C10H5ClF2N2OS (P-1): theory against experiment

Volume: calculated: r²SCAN+rVV10 11.45 Å³/atom; rVV10 11.63 Å³/atom; r²SCAN+D3(BJ) 11.44 Å³/atom | lab: 12.41 Å³/atom (296 K, diffraction)